DFT (r2SCAN) run on ordered W0.6Mo0.4 (C2/m), +0.8% biaxial strain parallel to (001) finished: mean atomic volume = 16.0 Å^3/atom
DFT (LDA) run on BiSbSeTe2 (P21/m) finished: mean atomic volume = 30.4 Å^3/atom
SevenNet-0 (machine-learned potential) run on CdSiO3 (Cm) finished: mean atomic volume = 12.3 Å^3/atom [lab value: CdSiO3 (P21/c): volume = 12.62 Å³/atom (293 K, diffraction)]
SevenNet-l3i5+D3(BJ) (machine-learned potential) run on LuScO2Br2 (P4mm) finished: mean atomic volume = 18.7 Å^3/atom
DFT-PBEsol run on VPtNi (Imm2) finished: mean atomic volume = 12.6 Å^3/atom
PBE+U run on Mo2WSe9 (P-3m1) finished: mean atomic volume = 30.3 Å^3/atom
DFT-PBEsol run on rock-salt SrS finished: mean atomic volume = 26.6 Å^3/atom [lab value: volume = 27.26 Å³/atom (diffraction)]
PBE+U run on Eu2Re15Ge2 (R-3m) finished: mean atomic volume = 17.2 Å^3/atom
PET-OMAD-S (machine-learned potential) run on InAlO3 (R3c), -0.75% strain applied along the [1-100] axis finished: mean atomic volume = 10.2 Å^3/atom
WC run on L11 PtCu (R-3m) finished: mean atomic volume = 13.6 Å^3/atom
DFT-PBEsol run on NaLiAg2In4S8 (C2), +1.5% biaxial strain parallel to (001) finished: mean atomic volume = 24.5 Å^3/atom
Stillinger-Weber (force field) run on ordered Cd0.5Hg0.5Te (P3m1), at p = 2 GPa finished: mean atomic volume = 32.4 Å^3/atom
MACE-MPA-0+D3(BJ) (machine-learned potential) run on MoWS2Te2 (P-6m2), -0.75% biaxial strain in the (0001) plane finished: mean atomic volume = 20.5 Å^3/atom
SevenNet-l3i5 (machine-learned potential) run on Na2Mg2CS (P4mm) finished: mean atomic volume = 18.1 Å^3/atom
MACE-MPA-0 (machine-learned potential) run on Ga5P2As2Sb (I-4m2) finished: mean atomic volume = 23.6 Å^3/atom
DFT (r2SCAN) run on Ag2Nb8O21 (C2/m) finished: mean atomic volume = 11.3 Å^3/atom
DFT-PBE run on CsBaSb4 (Pm), -0.5% biaxial strain parallel to (100) finished: mean atomic volume = 40.9 Å^3/atom
PBE+D3(BJ) run on AgBiSCl2 (Cmcm) finished: mean atomic volume = 23.7 Å^3/atom [lab value: volume = 24.02 Å³/atom (diffraction)]
MACE-MPA-0 (machine-learned potential) run on MoCrSi2 (P21), -0.8% biaxial strain in the (001) plane finished: mean atomic volume = 13.7 Å^3/atom
rSCAN run on hcp Rh finished: mean atomic volume = 13.9 Å^3/atom [lab value: Rh (Fm-3m): volume = 13.75 Å³/atom (diffraction)]
DFT (LDA) run on Hg2ZnTe3 (C2) finished: mean atomic volume = 27.5 Å^3/atom
DFT-PBE run on perovskite LaLuO3 finished: mean atomic volume = 14.7 Å^3/atom
DFT (LDA) run on Cd4SSeTe2 (P-42m) finished: mean atomic volume = 29.6 Å^3/atom
PBE+D3(BJ) run on BaSrO2 (R-3m) finished: mean atomic volume = 27.1 Å^3/atom